1. YScAu2Si2 in P3m1, no. 156: RPA@r2SCAN heat of formation -0.76 eV per atom
2. AlGa3O6 in R3, +3% biaxial strain in the (0001) plane: GFN1-xTB (tight binding) V/N 10.7 Å3/atom
3. IrCo3 in Imm2, no. 44, -0.8% biaxial strain in the (001) plane: PBEsol+DMFT max. long-lived d moment (PM state) 0.616 Bohr magnetons, highest instantaneous on-site magnetic moment of the d electrons 1.587 Bohr magnetons, quasiparticle mass enhancement factor m*/mb 1.890
4. Be4FeGe in F-43m, no. 216: DFT-r2SCAN longitudinal wave speed cL in a polycrystal 7.442 km s⁻¹, vt (polycrystal) 4.327 km s⁻¹, θD from elastic constants 694.6 K
5. CsIF6 in R-3: DFT-r2SCAN me* 2.36 m₀
6. BeZnSe2 in Cm, no. 8: DFT-r2SCAN me* 0.19 m₀
7. CoPd in R-3m, no. 166: DFT-PBEsol density of states within about 0.2 eV of the Fermi energy 1.098 states/eV per atom, average vF 3.560 10⁵ m/s, spin polarisation in the vicinity of the Fermi level -73.78 %, largest local magnetic moment (spin contribution) 1.882 Bohr magnetons, magnetocrystalline anisotropy K per atom (K > 0 for an easy axis) 0.151 meV/atom, K_MCA (> 0 for an easy axis) 1.900 MJ/m³ [measured: CoPd (alloy, Fm-3m): ordered moment 2 μB (for Co, neutron diffuse scattering)]
8. Hf2PdZn in Fm-3m, no. 225: DFT-PBEsol density of states within about 0.2 eV of the Fermi energy 1.235 states/eV per atom, average vF 3.093 10⁵ m/s
9. Mo2Re2S5Te3 in P3m1, no. 156: mBEEF calculated energy gap 0.00 eV
10. TiPt2S2Se4 in P3m1, no. 156: r2SCAN+D3(BJ)-ATM (remark: doubtful: so small a gap may close between the k-points) calculated energy gap 0.02 eV
11. SrMgSn2Se4 in Cmmm, no. 65: LAK photon energy at which the absorption coefficient reaches 10 μm⁻¹ 1.187 eV, optical reflectance for 589 nm light 44.02 %, refractive index at 589 nm 3.968, extinction coefficient at 589 nm 1.916, refractive index at 193 nm 1.469, extinction coefficient at 193 nm 1.714
12. Mn2FeCo in Amm2, no. 38, -0.5% biaxial strain in the (001) plane: BEEF-vdW density of states within about 0.2 eV of the Fermi energy 1.323 states/eV per atom